First-principles data

* In3AsSb2 (space group P3m1), neutral Sb vacancy (site 2 of 2), 24-atom cell, from the pure elements: LAK (remark: doubtful: it includes the strain energy of another functional's geometry) ΔEf 1.81 eV
* TlSe (space group #140), (101) face, film thickness 10.3 Å: LDA (remark: doubtful: the cells may differ in a second way, such as a distortion that only some of them made, so their differences needn't come from the stated change) electron affinity (EA) 4.66 eV
* 3C-SiC (space group F-43m): vdW-DF (remark: doubtful: it includes the strain energy of another functional's geometry) ΔEf -0.26 eV/atom; vs experimental value: formation enthalpy -62.7 kJ/mol (3C, 298 K)
* LiGaCl4 (space group C2/m): PBE+D3(BJ) ΔEf -1.44 eV/atom
* Al2InN2P (space group #156), Ge_N (next to 1 Al), on 1 of 8 sublattice sites: r²SCAN+rVV10 near-Fermi-level density of states (DOS, window half-width ≈ 0.4 eV) 0.159 states/eV per atom
* MgHg2Zn3S6 (space group Cm), Cd substituting for Zn (site 3 of 3), 1 in 6: PBE substitution energy 0.39 eV
* GaP, (110) face, film thickness 11.6 Å: PBEsol ionization potential 5.31 eV; vs experimental value: ionisation energy 6.01 eV ((110) face)
* B1 InN, (001) face, film thickness 4.7 Å: LDA (remark: doubtful) work function φ 4.65 eV
* SnSi2CGe2 (space group #156), Bi_Ge (3-fold site), -2% biaxial strain in the (0001) plane (indexed on the ordered cell), 1 in 8: LDA (remark: doubtful: it includes the strain energy of another functional's geometry) substitution energy 1.86 eV
* InGaAsBi (space group #160), (11-20) face, film thickness 11.0 Å: r2SCAN ionization potential 4.58 eV
* rock-salt ZnO: PBEsol calculated largest energy gap near the Fermi level 0.813 eV, calculated HOMO-LUMO energy gap ΔEHL 0.813 eV; vs experimental value: ZnO (P63mc): band gap 3.37 eV (300 K)
* InScSe3 (space group #156), sheet, 2-layer slab: PBE+D3(BJ) cleavage energy Ecl 0.53 J m-2